{"compound": "Hf3Ga5", "space_group": "Pmmm, orthorhombic", "method": "vdW-DF3-opt1", "average volume per atom [Å³/atom]": 17.2}
{"compound": "Ge2STe", "space_group": "Cm, monoclinic", "system": "+1% equibiaxial strain in (001)", "method": "PBEsol", "average volume per atom [Å³/atom]": 23.0}
{"compound": "CdMgZnSSe2", "space_group": "Cc, monoclinic", "method": "WC", "average volume per atom [Å³/atom]": 24.3}
{"compound": "Ti3Ir2Pt", "space_group": "P4/mmm, tetragonal", "system": "+2.4% equibiaxial strain in (001)", "method": "PET-OMAD-S (machine-learned potential)", "average volume per atom [Å³/atom]": 15.1}
{"compound": "LaMg2Ag4", "space_group": "I4/mmm, tetragonal", "method": "r2SCAN+rVV10", "average volume per atom [Å³/atom]": 20.5}
{"compound": "Au2InGaTe4", "space_group": "I-42m, tetragonal", "method": "PBEsol", "average volume per atom [Å³/atom]": 31.1}
{"compound": "In2Ga3P2As3", "space_group": "R3m", "method": "PBEsol", "average volume per atom [Å³/atom]": 23.8}
{"compound": "hafnium monosulfide (HfS)", "space_group": "I41md, tetragonal", "method": "PET-OMat-S (machine-learned potential)", "average volume per atom [Å³/atom]": 17.2}
{"compound": "wurtzite cadmium(II) telluride", "method": "PET-MAD-S 1.6+D3(BJ) (machine-learned potential)", "average volume per atom [Å³/atom]": 34.6, "measured": "CdTe (F-43m): volume = 34.01 Å³/atom (diffraction)"}
{"compound": "Nb2Zr2C3", "space_group": "R3m, rhombohedral", "method": "PBEsol", "average volume per atom [Å³/atom]": 13.3}
{"compound": "CuSbTe", "space_group": "C2/c, monoclinic", "method": "PET-OMat-S (machine-learned potential)", "average volume per atom [Å³/atom]": 25.2}
{"compound": "Zr2ZnAl3", "space_group": "P63/mmc, hexagonal", "method": "HSE06", "average volume per atom [Å³/atom]": 17.4}
{"compound": "YGaO2S", "space_group": "P4mm", "method": "LDA", "average volume per atom [Å³/atom]": 15.0}
{"compound": "CeNI", "space_group": "P4/nmm", "method": "HSE06+D3(BJ)", "average volume per atom [Å³/atom]": 22.8}
{"compound": "ZrPtS2Te2", "space_group": "P3m1, trigonal", "method": "rev-vdW-DF2", "average volume per atom [Å³/atom]": 25.6}
{"compound": "Ga4AlSb5", "space_group": "R3m, rhombohedral", "method": "r2SCAN", "average volume per atom [Å³/atom]": 29.0}
{"compound": "GaAl3As4", "space_group": "Amm2, orthorhombic", "method": "PET-MAD-S 1.6 (machine-learned potential)", "average volume per atom [Å³/atom]": 22.9}
{"compound": "osbornite (titanium(III) nitride)", "method": "PET-MAD-S 1.6 (machine-learned potential)", "average volume per atom [Å³/atom]": 9.5, "measured": "volume = 9.49 Å³/atom (diffraction)"}
{"compound": "TiPdGe", "space_group": "F-43m", "method": "SevenNet-0+D3(BJ) (machine-learned potential)", "average volume per atom [Å³/atom]": 17.0, "measured": "TiPdGe (P-62m): volume = 15.52 Å³/atom (293 K, diffraction)"}
{"compound": "silicon monophosphide (SiP)", "space_group": "I4mm, tetragonal", "method": "PET-OMAD-S (machine-learned potential)", "average volume per atom [Å³/atom]": 15.5, "measured": "SiP (Cmc21): volume = 20.64 Å³/atom (293 K, diffraction)"}
{"compound": "HfPt", "space_group": "P21/m, monoclinic", "method": "HSE12s", "average volume per atom [Å³/atom]": 18.6, "measured": "HfPt (Pm-3m): volume = 16.85 Å³/atom (diffraction)"}
{"compound": "Sr2OsGa", "space_group": "R3m, rhombohedral", "method": "HSE06", "average volume per atom [Å³/atom]": 33.4}
{"compound": "Ag2Cu2TiTe4", "space_group": "I-42m, tetragonal", "system": "+1.5% equibiaxial strain in (001)", "method": "PET-MAD-S 1.6 (machine-learned potential)", "average volume per atom [Å³/atom]": 27.1}
{"compound": "Pd4Se", "space_group": "P-421c", "system": "+2.4% uniaxial strain along [001]", "method": "AM05", "average volume per atom [Å³/atom]": 15.4}
{"compound": "SrCaBr2", "space_group": "R-3m, rhombohedral", "method": "MACE-MPA-0 (machine-learned potential)", "average volume per atom [Å³/atom]": 38.5}
{"compound": "PbSnSe2", "space_group": "Pmmn", "method": "PET-OMat-S (machine-learned potential)", "average volume per atom [Å³/atom]": 28.9}
{"compound": "Ga2PSb", "space_group": "R3m, rhombohedral", "method": "r2SCAN+SOC", "average volume per atom [Å³/atom]": 24.4}
{"compound": "CuZn2GaTe4", "space_group": "I-42m, tetragonal", "system": "+1.6% equibiaxial strain in (100)", "method": "optB88-vdW", "average volume per atom [Å³/atom]": 29.1}
{"compound": "Mg6TiO8", "space_group": "Fm-3m", "system": "+1.5% uniaxial strain along [001]", "method": "rigid-ion Morse (force field)", "average volume per atom [Å³/atom]": 10.4}
{"compound": "Dion–Jacobson layered perovskite CsSr2Nb3O10", "method": "r2SCAN", "average volume per atom [Å³/atom]": 15.0, "measured": "volume = 14.71 Å³/atom (diffraction)"}
{"compound": "NbPt", "space_group": "Pmma", "method": "HSE06", "average volume per atom [Å³/atom]": 16.0}
{"compound": "LiNbO3-type magnesium titanium trioxide", "method": "MACE-MPA-0 (machine-learned potential)", "average volume per atom [Å³/atom]": 10.6, "measured": "MgTiO3 (R-3): volume = 10.25 Å³/atom (diffraction)"}